Simulation summary

At the LDA level, a sheet of TaInPBr (on the lattice of TaInPI) (remark: doubtful: the gap is so narrow that the bands may be crossed or inverted) shows a calculated minimum direct energy gap of 0.401 eV. At the rSCAN level, Al2YbInO6 (space group P-3m1, trigonal) (under an applied pressure of 10 GPa) (remark: 4f levels left out) shows a calculated minimum direct energy gap of 3.996 eV. As measured, SiO2 (P42/mnm) has an optical gap of 8.75 eV (single crystal, 290 K, optical absorption threshold). At the GGA-PBEsol level, silicon(IV) oxide (space group P6222, hexagonal) shows a calculated minimum direct energy gap of 5.672 eV. At the LAK level, Nb2SrBa3O9 (space group P63/mmc, hexagonal) shows a calculated minimum direct energy gap of 3.980 eV. According to HSE06@PBE, a sheet of Si2AsP (+2% biaxial strain in its plane) has a calculated minimum direct energy gap of 2.415 eV. At the HSEsol level, K2Sb2ZrS6 (space group P-3, trigonal) shows a calculated minimum direct energy gap of 2.214 eV. At the HSE level, LiBaP (space group P-62m) (+0.8% biaxial strain in the (0001) plane) shows a calculated minimum direct energy gap of 1.385 eV. According to PBEsol0, ordered Sn0.5Si0.25Ge0.25SSe (space group C2, monoclinic) has a calculated minimum direct energy gap of 3.490 eV. In the lab, Ga0.75Al0.25N (alloy, P63mc) shows a band gap of 3.95 eV (film, 106 nm, 300 K, spectroscopic ellipsometry). According to LAK, ordered Ga0.75Al0.25N (space group P3m1, trigonal) has a calculated minimum direct energy gap of 3.006 eV. At the HSE06@PBE level, ordered Hf0.5Zr0.5Si0.5Ge0.5O4 (space group I-4m2, tetragonal) (uniaxial strain ε = +1.5% along [110]) shows a calculated minimum direct energy gap of 6.628 eV. At the WC level, a 2D sheet of Sb2STe2 shows a calculated minimum direct energy gap of 0.861 eV. At the HSE06@PBE level, RuZrN2 (space group R-3m, rhombohedral) (+3% [11-20] uniaxial strain, lateral dimensions fixed) shows a calculated minimum direct energy gap of 1.903 eV. According to HSE06@PBE, GeSi3O8 (space group P-4) (+1.6% biaxial strain in the (001) plane) has a calculated minimum direct energy gap of 7.056 eV. At the GGA-PBEsol level, Ta3SbO10 (space group P4mm, tetragonal) (under an applied pressure of 9 GPa) shows a calculated minimum direct energy gap of 1.836 eV. At the r²SCAN level, ordered Mg0.25Cd0.25Zn0.5O (space group Pm, monoclinic) (+3% [100]/[010] shear strain) shows a calculated minimum direct energy gap of 1.190 eV. At the rSCAN level, ordered Sc0.5Al0.5N (space group R-3m, rhombohedral) (uniaxial strain ε = +3% along [11-20]) shows a calculated minimum direct energy gap of 2.953 eV.